DFT-r2SCAN gives lithium gold gallium oxide (LiAuGa2O4) in P-3m1, trigonal a modulus of rigidity of 67 GPa and an E-modulus of 177 GPa.

DFT-r2SCAN predicts that uranium zirconium carbide (UZr2C3) in C2/m, monoclinic has a modulus of rigidity of 133 GPa and an E-modulus of 334 GPa.

DFT-r2SCAN gives Na2HgGeO4 in Pmn2_1, orthorhombic a modulus of rigidity of 20 GPa and an E-modulus of 55 GPa.

DFT-r2SCAN gives Ba2Au12Ge7 in P-3 a modulus of rigidity of 18 GPa and an E-modulus of 51 GPa.

As measured, ZrTiO4 (alloy, Pbcn) has a Young's modulus of 161 GPa (impulse excitation on ceramics of several porosities). DFT-r2SCAN gives zirconium titanate in C2/c, monoclinic a modulus of rigidity of 94 GPa and an E-modulus of 247 GPa.

r2SCAN+rVV10 gives monoclinic Cu2SiS3 in Cc a modulus of rigidity of 39 GPa and an E-modulus of 103 GPa.

r2SCAN+rVV10 gives lithium digermanate in Ccc2, orthorhombic a modulus of rigidity of 38 GPa and an E-modulus of 96 GPa.

DFT-r2SCAN gives zirconium aluminum silicide (Zr2AlSi3) in Amm2, orthorhombic a modulus of rigidity of 95 GPa and an E-modulus of 227 GPa.

r2SCAN+rVV10 gives ScHfAsP in R3m, rhombohedral a modulus of rigidity of 78 GPa and an E-modulus of 192 GPa.

DFT-r2SCAN predicts that V6Rh28Cd7Zn18Si in Cm, monoclinic has a modulus of rigidity of 59 GPa and an E-modulus of 157 GPa.

r2SCAN+rVV10 predicts that SrMgSi2S6 in I4/mcm, tetragonal has a modulus of rigidity of 21 GPa and an E-modulus of 53 GPa.

r2SCAN+rVV10 predicts that CsAsS6 in Pmn2_1, orthorhombic has a modulus of rigidity of 5 GPa and an E-modulus of 13 GPa.